Calculated properties

Within r²SCAN, Nd<sub>11</sub>Ni<sub>4</sub>In<sub>9</sub> (#65) is found to have a mean atomic volume of 25.7 A^3/atom.
Within r2SCAN+rVV10, Cs<sub>8</sub>Pb<sub>7</sub>HgBr<sub>24</sub> (#2) is found to have a heat of formation of -1.44 eV/atom.
Al<sub>5</sub>O<sub>6</sub> (#11) was studied in r²SCAN, where its mean atomic volume equals 10.8 A^3/atom.
nickel nitrate (#148) was studied in r2SCAN+U+rVV10, where its mean atomic volume equals 10.7 A^3/atom. Experiment gives Ni(NO3)2 (Pa-3) a volume of 10.85 Å³/atom (diffraction).
Within r²SCAN, LuMnN (#129) is found to have a heat of formation of -1.30 eV/atom.
Tl<sub>3</sub>ScIn<sub>2</sub>Se<sub>6</sub> (#164) was studied in r2SCAN+rVV10, where its total magnetic moment per atom equals 0.00 μ_B/atom.
Zr<sub>2</sub>Ge<sub>3</sub> (#59) was studied in r²SCAN, where its G equals 76 GPa and its Young's modulus E equals 188 GPa.
Within BEEF-vdW, on RPBE's structures, a (121)-oriented surface of YAg<sub>4</sub>SnSb<sub>2</sub>Te<sub>8</sub> (#12) (slab: large) is found to have an energy of adsorption E<sub>ad</sub> of hydrogen at the BEEF-vdW level of 0.28 eV, a CO adsorption energy (BEEF-vdW) of -0.52 eV and a BEEF-vdW adsorption energy of H relative to that of CO of 0.79 eV.
Fe<sub>5</sub>Ge<sub>2</sub>B (#140) was studied in r²SCAN, where its heat of formation equals -0.01 eV/atom.
Within r2SCAN+rVV10, K<sub>2</sub>PdTe<sub>2</sub> (#71) is found to have a theoretical band gap E<sub>g</sub> of 0.63 eV.
RbSc<sub>4</sub>Zr<sub>3</sub>N<sub>8</sub> (#12) was studied in r²SCAN (remark: with most of the surface rearranged), where its equilibrium crystal shape (ECS) elongation equals 1.28, its equilibrium morphology flatness equals 4.79, its area fraction of the dominant facet family in the Wulff shape equals 74 %, its average surface energy γ<sub>avg</sub> of the Wulff particle equals 0.73 J m-2, its formation energy of a 5 nm nanoparticle equals -1.785 eV/atom and its degree of sphericity of the equilibrium crystal habit equals 0.58.
Within r²SCAN, Na<sub>3</sub>Li<sub>12</sub>MgV<sub>15</sub>SiO<sub>48</sub> (#1) (spin polarization neglected) is found to have a mean atomic volume of 12.1 A^3/atom.
Within r2SCAN+rVV10, Pb<sub>3</sub>Hf<sub>5</sub>Si<sub>8</sub>O<sub>32</sub> (#115) is found to have a total magnetic moment per atom of 0.00 μ_B/atom.
A (110)-oriented surface of LaTa<sub>2</sub>O<sub>6</sub> (#12) was studied in r²SCAN, where its surface energy σ equals 0.98 J m-2.
Within r²SCAN, orthorhombic DyNi4Si (Cmmm) is found to have a heat of formation of -0.61 eV/atom.
B-niobium pentoxide (#15) was studied in PBEsol, where its G equals 60 GPa and its Young's modulus E equals 153 GPa. Experiment gives Nb2O5 (P2/m) a shear modulus of 58.5 GPa (polycrystal, 295 K, sonic resonance). Experiment gives Nb2O5 (phase not stated) a Young's modulus of 150 GPa (ceramic, 293 K, hot pressed, approximate value).
Within r²SCAN, the (01-11) surface of CaAl2C2 (P-3m1) is found to have a surface energy σ of 1.29 J m-2.
Within r²SCAN, Er<sub>3</sub>Zr<sub>3</sub>RuPd<sub>2</sub> (#189) (remark: 4f moments left out) is found to have a total magnetic moment per atom of 0.00 μ_B/atom.
NaLi2Sb (Fm-3m) was studied in evGW0, where its theoretical band gap E<sub>g</sub> equals 1.88 eV.
Hg(HF)F2·H2O (C2/m) was studied in r2SCAN+rVV10, where its mean atomic volume equals 10.6 A^3/atom.
Within r2SCAN+rVV10, Ac<sub>3</sub>AgS<sub>2</sub> (#63) is found to have a ρ of 8.01 g/cm3, a formation energy with respect to competing phases of 28 meV per atom, a cohesive energy per atom of 5.09 eV/atom and a density of states at the Fermi level of 0.61 per eV per atom.
CuFe<sub>7</sub>Si<sub>4</sub>O<sub>16</sub> (#7) was studied in r2SCAN+U, where its theoretical band gap E<sub>g</sub> equals 0.43 eV.
Within r2SCAN+D4, YSc<sub>3</sub>Hf<sub>5</sub>Ge<sub>8</sub>Se<sub>24</sub> (#8) is found to have a layer exfoliation energy of 34.9 meV Å⁻² and a non-dispersion part of the exfoliation energy of 23.4 meV Å⁻².
Within r²SCAN, BiInO<sub>4</sub> (#13) is found to have a bulk modulus of 146 GPa.
Within HSEsol, MgBe2F6 (C2) is found to have a theoretical minimum direct band gap of 9.75 eV, a ρ of 2.16 g/cm3 and a formation energy with respect to competing phases of 53 meV per atom.
PbLa<sub>3</sub>Mo<sub>6</sub>O<sub>24</sub> (#1) was studied in r2SCANh, where its theoretical band gap E<sub>g</sub> equals 2.12 eV.
Within r²SCAN, a (001)-oriented surface of Mg<sub>23</sub>Sb<sub>2</sub>Se<sub>15</sub>S<sub>8</sub> (#1) is found to have a surface energy σ of 0.53 J m-2.
A (2-1-11)-oriented surface of Hf<sub>3</sub>AsN<sub>3</sub> (#162) was studied in r²SCAN, where its E<sub>vac</sub> − E<sub>F</sub> equals 4.97 eV.
The (110) surface of As2O5 (C2/c) was studied in r2SCAN+rVV10, where its surface energy σ equals 0.88 J m-2.
Within HSE06, AgZnBeAlTe<sub>4</sub> (#16) is found to have a valence band complexity factor N<sub>v</sub>*K* from HSE06 of 0.8, a m<sub>h</sub>* in the lightest direction (HSE06) of 0.30 m0, a maximum effective mass of holes over all directions with the HSE06 hybrid functional of 0.54 m0, a min[E<sub>VB1</sub>(k) − E<sub>VB2</sub>(k)] for the top two valence bands near the VBM (HSE06) of 0.12 eV, an assured hole Fermi surface complexity factor (HSE06) of 0.8 and an assured DOS mass m<sub>d</sub>* for holes from HSE06 of 0.35 m0.
κ-Co<sub>3</sub>AlC was studied in r²SCAN, where its G equals 122 GPa and its Young's modulus E equals 311 GPa.
Within r²SCAN, ordered OsGe<sub>0.25</sub>Si<sub>1.75</sub> (#9) is found to have a ρ of 9.94 g/cm3, a formation energy with respect to competing phases of 27 meV per atom and a cohesive energy per atom of 6.12 eV/atom.